Computed values

beta-tin silicon was studied in SCC-DFTB (tight binding), where its volume equals 16.6 Å³/atom. Experiment gives Si (Fd-3m) a volume of 20.02 Å³/atom (300 K, diffraction).

Mg2TiSnO6 [R3] was studied in PBE, where its volume equals 11.1 Å³/atom.

alpha-magnesium antimonide (under biaxial strain of +1.5% in the (0001) plane) was studied in PBE, where its volume equals 27.6 Å³/atom. Measurements on unstrained Mg3Sb2 (P-3m1) find a volume of 26.18 Å³/atom (diffraction).

InGa3Sb4 [P-4m2] was studied in PET-OMAD-S (machine-learned potential), where its volume equals 30.0 Å³/atom.

Within EAM (force field), tungsten is found to have a volume of 15.5 Å³/atom. In experiments on it, the volume is 15.85 Å³/atom (298 K, diffraction).

wurtzite ZnS [P63mc] (+1% uniaxial strain along [0001]) was studied in AM05, where its volume equals 19.5 Å³/atom. In the lab, unstrained ZnS (P63mc) shows a volume of 19.81 Å³/atom (diffraction).

α-aluminum trifluoride (under biaxial strain of +1.5% in the (0001) plane) was studied in PET-OMat-S (machine-learned potential), where its volume equals 11.9 Å³/atom. As measured, unstrained AlF3 (R-3c) has a volume of 10.92 Å³/atom (diffraction).

Within WC, AlB2-type magnesium diboride [P6/mmm, no. 191] is found to have a volume of 9.7 Å³/atom. Experiment gives it a volume of 9.68 Å³/atom (diffraction).

Within vdW-DF-C09, α-thallium metal is found to have a volume of 29.4 Å³/atom. Experimentally, it has a volume of 28.04 Å³/atom (5 K, diffraction).

Within PET-MAD-S 1.6 (machine-learned potential), Nb2ZrHfN4 [I-4m2, no. 119] is found to have a volume of 11.4 Å³/atom.

Within r²SCAN, rock-salt hafnium monocarbide [Fm-3m, no. 225] is found to have a volume of 12.5 Å³/atom.

AlGa2As3 [I-4m2, no. 119] (+0.75% uniaxial strain parallel to [100]) was studied in PBEsol, where its volume equals 23.1 Å³/atom.